Computed values

formula; space group; system; method; remark; result; observed
Sr2Ir2AlSi; P4mm, no. 99; -; DFT-PBEsol; -; "density of states within about 0.4 eV of the Fermi energy 0.482 states/eV per atom; frequency of the highest optical mode at Γ in the computed cell 378.0 cm⁻¹"; -
eta-Ti3N2; -; -; hybrid DFT (HSE06); -; "elastic stiffness c33 483.1 GPa; elastic stiffness c44 137.9 GPa; ν_H 0.223; longitudinal sound speed in the polycrystalline material 9.327 km s⁻¹; transverse elastic wave velocity in the polycrystal 5.571 km s⁻¹; θ_D from the mean sound velocity 826.5 K"; -
BaSrF2; R-3m, no. 166; biaxial ε_∥ = +3%, (0001) plane; HSE12s; -; "total energy per atom referenced to zero strain 10.41 meV per atom; mean in-plane normal stress in the tension-positive convention 1.881 GPa"; -
RbLiZnS2; C2/c, no. 15; biaxial ε_∥ = +4.5%, (100) plane; hybrid DFT (HSE06); -; calculated E_gap 3.5 eV; -
AlB2-type NbB2; P6/mmm, no. 191; biaxial ε_∥ = -0.8%, (10-10) plane; MS2; -; "density of states within about 0.2 eV of the Fermi energy 0.335 states/eV per atom; average Fermi velocity 8.541 10⁵ m/s; total energy per atom referenced to zero strain 2.583 meV per atom; mean in-plane normal stress in the tension-positive convention -5.427 GPa"; -
VMo; P4/nmm, no. 129; (4+4) SL; DFT (r2SCAN); -; "theoretical density 8.431 g cm⁻³; ⟨d_NN⟩ 2.647 Å; cell parameter a 3.085 Å; unit-cell edge length c 12.16 Å; mean bond length at the Mo site for 8-fold coordination 2.687 Å; mean bond length at the V site for 8-fold coordination 2.632 Å"; -
WTa2Al; P4_2/mmc, no. 131; -; r2SCAN-L; -; enthalpy of formation -0.1 eV per atom; -
Sr4Au; P2/m, no. 10; -; DFT-PBEsol; -; atomic volume 46 Å³/atom; -
WHfO4; Imm2; -; DFT-PBEsol; without LO-TO splitting; highest phonon wavenumber at q = 0 (without LO–TO splitting) 863 cm⁻¹; -
V4RhAu3; I4/mmm, no. 139; fixed Ta4RhAu3 cell; DFT (r2SCAN); "doubtful: the cells may be in different spin or electronic states, so their differences needn't come from the stated change; without LO-TO splitting"; highest phonon wavenumber at q = 0 (without LO–TO splitting) 214 cm⁻¹; -
δ′-NbN; P6_3/mmc, no. 194; biaxial ε_∥ = +0.5%, (11-20) plane; DFT (r2SCAN); -; atomic volume 11 Å³/atom; unstrained NbN (P63/mmc): volume 10.55 Å³/atom (diffraction)
CrSeTe; P3m1, no. 156; -; HSE03; -; maximum site-projected spin moment 3.115 μB; -